Computed values

Formula & Space group & System & Functional & Remark & Result & measured \\
\hline
Cr$_{4}$ZnSnC$_{2}$ & P$\bar{6}$m2, #187 & - & PBE & - & average DOS within approximately ±0.2 eV of the Fermi level 0.950 states/eV per atom; spin polarisation of the electronic states near the Fermi level -3.12 %; max. atomic spin moment m$_{s}$ 0.504 Bohr magnetons & - \\
Mo$_{5}$RuAl$_{2}$ & P$\bar{4}$m2, #115 & - & PBEsol & doubtful & average DOS within approximately ±0.2 eV of the Fermi level 0.592 states/eV per atom & - \\
Ni2Au2In3Sn3 & P3m1 & +0.8% biaxial strain in the (10-10) plane & PBE & - & average DOS within approximately ±0.2 eV of the Fermi level 0.334 states/eV per atom & - \\
Y$_{2}$RuAlO$_{6}$ & Fm$\bar{3}$m, #225 & - & PBE & - & average DOS within approximately ±0.2 eV of the Fermi level 0.327 states/eV per atom; spin polarisation of the electronic states near the Fermi level -49.32 %; max. atomic spin moment m$_{s}$ 0.507 Bohr magnetons & - \\
NbCr$_{2}$Si$_{6}$ & C222, #21 & -2% biaxial strain in the (001) plane & PBEsol & - & average DOS within approximately ±0.2 eV of the Fermi level 0.466 states/eV per atom; E$_{strained}$ − E$_{unstrained}$ 14.30 meV atom⁻¹; avg. in-plane stress (+ = tension) -9.333 GPa & - \\
La$_{2}$Ni$_{2}$GaAs & Imm2, #44 & - & WC & - & average DOS within approximately ±0.2 eV of the Fermi level 0.635 states/eV per atom & - \\
Mg$_{2}$TlZn & F$\bar{4}$3m, #216 & on the lattice of Mg2TlAl & r2SCAN & - & average DOS within approximately ±0.2 eV of the Fermi level 0.431 states/eV per atom; average Fermi velocity 12.58 10⁵ m/s & - \\
SrCaRu2O6 & Imm2 & +2% uniaxial strain along [100] & AM05 & - & average DOS within approximately ±0.2 eV of the Fermi level 0.734 states/eV per atom; spin polarisation of the electronic states near the Fermi level -5.77 %; max. atomic spin moment m$_{s}$ 0.648 Bohr magnetons & - \\
Co2Ni5 & Immm & +2% uniaxial strain along [100] & WC & - & average DOS within approximately ±0.2 eV of the Fermi level 1.289 states/eV per atom; spin polarisation of the electronic states near the Fermi level -74.87 %; max. atomic spin moment m$_{s}$ 1.631 Bohr magnetons & - \\
NbSSe & P63mc & on the lattice of MoSSe & LDA & - & average DOS within approximately ±0.2 eV of the Fermi level 0.912 states/eV per atom & - \\
HfTa2NbN4 & P3m1 & - & rev-vdW-DF2 & - & average DOS within approximately ±0.2 eV of the Fermi level 0.418 states/eV per atom & - \\
HgPSe$_{2}$ & R$\bar{3}$m, #166 & - & r2SCAN & - & average DOS within approximately ±0.2 eV of the Fermi level 0.473 states/eV per atom; average Fermi velocity 6.819 10⁵ m/s & - \\
TiVO$_{4}$ & I$\bar{4}$m2, #119 & at 8 GPa & LAK & - & average DOS within approximately ±0.2 eV of the Fermi level 0.446 states/eV per atom; spin polarisation of the electronic states near the Fermi level 99.83 %; max. atomic spin moment m$_{s}$ 1.016 Bohr magnetons & - \\
Cd$_{5}$Al$_{3}$ & Amm2, #38 & - & PBEsol & - & average DOS within approximately ±0.2 eV of the Fermi level 0.366 states/eV per atom & - \\
CdNi$_{3}$O$_{4}$ & Pm$\bar{3}$m, #221 & +0.5% uniaxial strain along [111] & PBE & - & average DOS within approximately ±0.2 eV of the Fermi level 0.222 states/eV per atom & - \\
PbHfH6 & R-3m & - & PW91 & - & average DOS within approximately ±0.2 eV of the Fermi level 0.142 states/eV per atom & - \\
CdNiPCl & I$\bar{4}$m2, #119 & - & LDA & - & average DOS within approximately ±0.2 eV of the Fermi level 0.640 states/eV per atom & - \\
fluorite-type cobalt disilicide & Fm$\bar{3}$m, #225 & -2.25% biaxial strain in the (111) plane & r2SCAN & - & average DOS within approximately ±0.2 eV of the Fermi level 0.316 states/eV per atom; average Fermi velocity 7.888 10⁵ m/s; E$_{strained}$ − E$_{unstrained}$ 14.61 meV atom⁻¹; avg. in-plane stress (+ = tension) -8.434 GPa & - \\
HfZrC2 & P4/mmm & -4.5% uniaxial strain along [100] & rSCAN & - & average DOS within approximately ±0.2 eV of the Fermi level 0.121 states/eV per atom & - \\
HfNi$_{2}$Si$_{2}$ & I4/mmm, #139 & -1.6% biaxial strain in the (001) plane & PBE & - & average DOS within approximately ±0.2 eV of the Fermi level 0.569 states/eV per atom; E$_{strained}$ − E$_{unstrained}$ 5.129 meV atom⁻¹; avg. in-plane stress (+ = tension) -3.736 GPa & - \\
ZrWMo$_{2}$N$_{4}$ & P2/m, #10 & -2% biaxial strain in the (010) plane & PBEsol & - & average DOS within approximately ±0.2 eV of the Fermi level 0.427 states/eV per atom; E$_{strained}$ − E$_{unstrained}$ 18.36 meV atom⁻¹; avg. in-plane stress (+ = tension) -14.00 GPa & - \\
NiPt & P2 & - & LDA & - & average DOS within approximately ±0.2 eV of the Fermi level 1.664 states/eV per atom; spin polarisation of the electronic states near the Fermi level -56.29 %; max. atomic spin moment m$_{s}$ 0.822 Bohr magnetons & Ni0.5Pt0.5 (alloy, Fm-3m): ordered moment = 0.28 μB (for Ni, magnetic diffuse neutron scattering) \\
NbNiAl$_{2}$ & I$\bar{4}$m2, #119 & +2% uniaxial strain along [100] & PBEsol & - & average DOS within approximately ±0.2 eV of the Fermi level 0.860 states/eV per atom; average Fermi velocity 2.885 10⁵ m/s & - \\
dhcp palladium & - & - & revPBE+SOC & - & average DOS within approximately ±0.2 eV of the Fermi level 2.166 states/eV per atom; average Fermi velocity 2.235 10⁵ m/s & - \\
FePtSb & P$\bar{6}$2m, #189 & - & LAK & - & average DOS within approximately ±0.2 eV of the Fermi level 0.519 states/eV per atom; spin polarisation of the electronic states near the Fermi level -36.23 %; max. atomic spin moment m$_{s}$ 3.081 Bohr magnetons & - \\
VRuSi & P-62m & - & r2SCAN+rVV10 & - & average DOS within approximately ±0.2 eV of the Fermi level 0.807 states/eV per atom; spin polarisation of the electronic states near the Fermi level 34.79 %; max. atomic spin moment m$_{s}$ 1.095 Bohr magnetons & - \\
MnFeCo & I4mm, #107 & +3.38% shear strain between [100] and [001] & r2SCAN & - & average DOS within approximately ±0.2 eV of the Fermi level 0.760 states/eV per atom; average Fermi velocity 3.553 10⁵ m/s; spin polarisation of the electronic states near the Fermi level -38.89 %; max. atomic spin moment m$_{s}$ 3.050 Bohr magnetons & - \\
ZrMoS5 & I4mm & at 4 GPa & PBEsol & - & average DOS within approximately ±0.2 eV of the Fermi level 0.442 states/eV per atom & - \\
Au$_{5}$Ga & R32, #155 & - & PBEsol+D3(BJ) & - & average DOS within approximately ±0.2 eV of the Fermi level 0.299 states/eV per atom & - \\
Ta2CS & R-3m & -3.6% biaxial strain in the (10-10) plane & PBEsol & - & average DOS within approximately ±0.2 eV of the Fermi level 0.334 states/eV per atom; average Fermi velocity 5.912 10⁵ m/s; E$_{strained}$ − E$_{unstrained}$ 50.39 meV atom⁻¹; avg. in-plane stress (+ = tension) -17.00 GPa & - \\
LiLaVAs2 & Pmmm & +3.6% biaxial strain in the (100) plane, other dimensions held & rSCAN & - & average DOS within approximately ±0.2 eV of the Fermi level 0.563 states/eV per atom; spin polarisation of the electronic states near the Fermi level 19.50 %; max. atomic spin moment m$_{s}$ 2.318 Bohr magnetons & - \\
HfTiIr$_{2}$Si$_{4}$ & Pm, #6 & at 4.5 GPa & PBE & - & average DOS within approximately ±0.2 eV of the Fermi level 0.538 states/eV per atom & - \\